According to r²SCAN, Au substituting for Pt in RhPt2ZnO6 (Cmmm) (1 in 6) has a lattice constant a of 7.103 Å, a lattice constant b of 10.02 Å, a lattice constant c of 3.141 Å, a mean distance from the doped site to its 6 nearest neighbours of 2.076 Å and a change in volume per atom of 0.666 %.
According to WC, Pt2FeTi (I4/mmm) has a magnetic moment of 0.63 μB/atom.
At the r²SCAN level, IrCoSr3O6 (R-3c) shows a density of states within about 0.4 eV of the Fermi level of 0.383 states/eV per atom, a spin polarisation near the Fermi level of -84.78 % and a largest spin moment on one atom of 2.710 μB. In experiments on IrCoSr3O6 (R-3c), the ordered moment is 3.6 μB (for Co, 4 K, neutron powder diffraction).
At the GGA-PBEsol level, palmierite-type V2Sr3O8 shows a formation energy of -2.89 eV/atom.